Calculated properties

TiZn₂ in #164 by PET-OMAD-S (machine-learned potential) -> volume 14.4 Å³ per atom [expt.: TiZn2 (P63/mmc): volume = 15.19 Å³/atom (diffraction)]
Ti2MoRu in Fm-3m by rSCAN -> volume 15.0 Å³ per atom